Q: What does PBE+U give for Li12Mn4SO11 (Amm2) (remark: not the ground state)?
A: The largest on-site spin moment is 3.785 μ_B.

Q: What does r²SCAN give for LuCo7O12 (Immm)?
A: The largest on-site spin moment is 1.910 μ_B.

Task: estimate the r²SCAN result for SrLuNi4O7 (Cmc21).
Answer: largest on-site spin moment 1.820 μ_B

Task: estimate the r²SCAN result for MnBr2 (manganese bromide) (C2/m) (at 1.5 gigapascals).
Answer: largest on-site spin moment 4.483 μ_B
Experiment gives MnBr2 (trigonal, P-3m1) at ambient pressure an ordered moment of 5 μB (for Mn, 1.35 K).

Q: What does GGA-PBEsol give for R-manganese dioxide?
A: The largest on-site spin moment is 2.530 μ_B.
In experiments on MnO2 (rutile, P42/mnm), the ordered moment is 2.34 μB (for Mn, neutron scattering).

Q: What does PBE+U give for Eu2NiSi12 (P4/nbm)?
A: The largest on-site spin moment is 6.700 μ_B.

Task: estimate the r²SCAN result for SrMn2F8 (I422).
Answer: largest on-site spin moment 3.750 μ_B

Q: What does PBE+D3(BJ) give for NbMo2ReS8 (P-6m2) (-1.6% biaxial strain in the (0001) plane) (remark: doubtful)?
A: The largest on-site spin moment is 0.387 μ_B.

Task: estimate the GGA-PBE result for La2RuAlO6 (P4/mmm) (remark: doubtful).
Answer: largest on-site spin moment 0.318 μ_B

Q: What does r²SCAN give for MnHg2Te3 (Cm) (shear strain of +4.5% between the [010] and [001] directions)?
A: The largest on-site spin moment is 4.245 μ_B.

Q: What does LDA+U give for La2FeScO6 (R-3) (remark: not the ground state)?
A: The largest on-site spin moment is 4.318 μ_B.

Q: What does GGA-PBE give for spinel cadmium chromium sulfide (Fd-3m) ((001)-layered antiferromagnetic order)?
A: The largest on-site spin moment is 2.655 μ_B and the total energy with respect to the ferromagnetically initialized calculation is 44.89 meV per Cr atom.
Measurements on CdCr2S4 (normal cubic spinel, Fd-3m) find an ordered moment of 3 μB (single crystal, for Cr, 2 K, SQUID magnetometry).